DFT results

r²SCAN-L gives CdAsP (space group #5) (remark: doubtful: it includes the strain energy of another functional's geometry) an E_form of -0.14 eV per atom. SCAN gives NbSi₃CGe₃ (space group #25) a V/N of 19.0 Å^3/atom. DFT (LDA) gives Ga2Al2TeSe5 (space group Cm) a V/N of 23.0 Å^3/atom. DFT-PBEsol predicts that Al₂Fe₇ (space group #164) (remark: without LO-TO splitting) has a highest-frequency Γ mode without LO–TO splitting of 367 cm-1. SevenNet-l3i5 (machine-learned potential) gives Ti₆O (space group #162) (+2% biaxial strain in the (11-20) plane) a lowest zone-center optical phonon frequency (negative if imaginary) of 125.4 cm-1. WC predicts that Ga₂AlB₆ (space group #166) has a density of electronic states g(E) within roughly 0.4 eV on either side of the Fermi level of 0.145 states/eV per atom. rev-vdW-DF2 predicts that HfTaNbC3 (space group P3m1) (+1.2% biaxial strain in the (11-20) plane) has a density of electronic states g(E) within roughly 0.2 eV on either side of the Fermi level of 0.296 states/eV per atom. DFT-PBEsol predicts that RhAuTe₂ (space group #166) has a unit cell dimension a of 3.966 Å, a c lattice constant of 23.22 Å, a ρ of 8.745 g cm⁻³ and an average nearest-neighbor distance ⟨d_NN⟩ of 2.587 Å. DFT-r2SCAN gives B₂NP (space group #26) (-3.6% biaxial strain in the (100) plane) a theoretical E_g (direct) of 0.783 eV. DFT-PBEsol gives AgCu₄Sr (space group #216) a B_0 of 93 GPa. r²SCAN+rVV10+SOC gives CaSrNBr (space group #164) an E_form of -1.69 eV per atom. HSE12s gives sodium bismuth fluoride (NaBiF₄) (space group #141) a B_0 of 65 GPa. DFT-PBEsol gives Zn₂CaBaGe₂ (space group #164) (remark: without LO-TO splitting) a highest-frequency Γ mode without LO–TO splitting of 217 cm-1. DFT-r2SCAN predicts that AlGaMgO₄ (space group #74) (on the lattice of MgInAlO4) has a lowest zone-center optical phonon frequency (negative if imaginary) of 141.8 cm-1. DFT-HSE06 gives Mg₂Na₂Si₂O₇ (space group #162) a theoretical band-gap energy of 5.86 eV. DFT-PBEsol gives hexagonal titanium diboride (remark: doubtful: two programs disagree under PBEsol) a phonon resistivity ρ_ph perpendicular to c at T = 300 K of 5.947 uOhm cm and a phonon-limited resistivity along the c axis at 300 K of 7.492 uOhm cm. When it is measured, the resistivity is 6.6 μΩ cm (single crystal, 298 K, four-point ac impedance) and the resistivity is 6.5 μΩ cm (single crystal, along c, 293 K). SCAN+rVV10 predicts that Mg₂NaCsAsP (space group #44) has a V/N of 27.5 Å^3/atom. DFT (LDA) gives AuNbZr₂ (space group #123) (remark: doubtful: it includes the strain energy of another functional's geometry) an E_form of -0.30 eV per atom. DFT-PBEsol gives Nb₃KCs₂O₉ (space group #156) (remark: doubtful) a direction-averaged hole mass m_h (harmonic mean) of 1.868 mₑ. DFT-PBEsol predicts that TaVGa2 (space group Pm) (remark: doubtful: the cell and its end members may not have kept one structure) has an energy relative to the composition-weighted average of TaGa and VGa in their Cmcm forms of 84.09 meV atom⁻¹. optPBE-vdW gives barium hexafluorogermanate (BaGeF₆) (space group #148) a Debye temperature derived from elastic moduli of 195.5 K. DFT-HSE06 predicts that CuAu-type copper indium sulfide (-1.5% biaxial strain in the (110) plane) has a theoretical band-gap energy of 1.17 eV. Experiment gives unstrained CuInS2 (chalcopyrite, I-42d) a band gap of 1.53 eV (single crystal, 300 K, spectroscopic ellipsometry). DFT (LDA) gives TlAuMg₄ (space group #97) a density of electronic states g(E) within roughly 0.2 eV on either side of the Fermi level of 0.345 states/eV per atom. DFT (LDA) predicts that AlCoFeTi (space group #216) has a V/N of 11.5 Å^3/atom.